DFT results

the Cu₂SiS₃(100) surface in #36 (10.8 Å film) was studied in mBEEF, where its computed electronic band gap equals 2.00 eV. In experiments on bulk Cu2SiS3 (phase not stated), the band gap is 2.56 eV.
WRh2 in I41/amd was studied in r2SCAN+SOC, where its computed electronic band gap equals 0.00 eV.
Within TASK, Ca₃MgCuSe₅ in #44 is found to have a computed electronic band gap of 0.00 eV.
BaAg₂SnS₂Se₂ in #5 was studied in SCAN+rVV10, where its computed electronic band gap equals 0.55 eV.
the Mg₃TaPd₄(110) surface in #123 (4.1 Å film) was studied in HSE06, where its computed electronic band gap equals 0.00 eV.
W₂Co₃CuNi₂ in #5 was studied in LDA, where its computed electronic band gap equals 0.00 eV.
Within PBEsol, the (001) surface of Mg5Ga2 in C2/c (4.5 Å film) is found to have a computed electronic band gap of 0.00 eV.
Within HSE06, the (110) surface of MgTiAuAg in F-43m (11.4 Å film) is found to have a computed electronic band gap of 0.00 eV.
Within PBEsol, TaCo₃ in #139 is found to have a computed electronic band gap of 0.00 eV.
A (001)-oriented film of NbGaF₆ (about 13 Å thick (on the ordered crystal's own axes)) was studied in r²SCAN, where its computed electronic band gap equals 3.10 eV.
Within HSE12s, the Cd₄SSe₃(010) surface in #12 (7.9 Å film) is found to have a computed electronic band gap of 0.95 eV.
YVO3 in Pnma was studied in HSE06, where its computed electronic band gap equals 2.39 eV. Experimentally, it has a band gap of 1.7 eV (perovskite, single crystal, RIXS at O K edge).
Within HSE06, InGa₃P₃As in #160 is found to have a computed electronic band gap of 1.12 eV.
Fe₄Si₃Ge₅ in #5 was studied in HSE06, where its computed electronic band gap equals 0.76 eV.
Within r²SCAN, the RhPt₃(110) surface in #123 (7.8 Å film) is found to have a computed electronic band gap of 0.00 eV.
Within LDA, the rock salt AgCl(001) surface in #225 (16.3 Å film) is found to have a computed electronic band gap of 0.73 eV. In experiments on bulk AgCl (rock-salt, Fm-3m), the band gap is 3.2 eV (300 K, indirect).
the PbO₂(010) surface in #58 (12.5 Å film) was studied in PBEsol, where its computed electronic band gap equals 0.30 eV. Measurements on bulk PbO2 (β, P42/mnm) find an optical gap of 1.7 eV.
Within HISS, the PtNi₆Zn₂(100) surface in #12 (15.1 Å film) is found to have a computed electronic band gap of 0.00 eV.
the La₄CoCl₅(010) surface in #12 (8.7 Å film) was studied in LDA (remark: doubtful: the gap is so narrow that the bands may be crossed or inverted), where its computed electronic band gap equals 0.14 eV.
Within HSE06, the Pd₂InGa(110) surface in #123 (6.5 Å film) is found to have a computed electronic band gap of 0.00 eV.
Within PBEsol+DMFT, the Ni₂Se₃(101̄1) surface in #167 (7.5 Å film) is found to have a computed electronic band gap of 0.00 eV.
Within HSE06, the (11-20) surface of Rh2Zn4GeSi in P-6m2 (6.1 Å film) is found to have a computed electronic band gap of 0.00 eV.
the Hf₃ZrRh₂(110) surface in #123 (4.6 Å film) was studied in HSE06, where its computed electronic band gap equals 0.00 eV.
A (010) film of CsRbTlBi (about 9 Å thick (on the ordered crystal's own axes), with Na for the outermost Rb) was studied in HISS+SOC (remark: doubtful: the gap is so narrow that the bands may be crossed or inverted), where its computed electronic band gap equals 0.09 eV.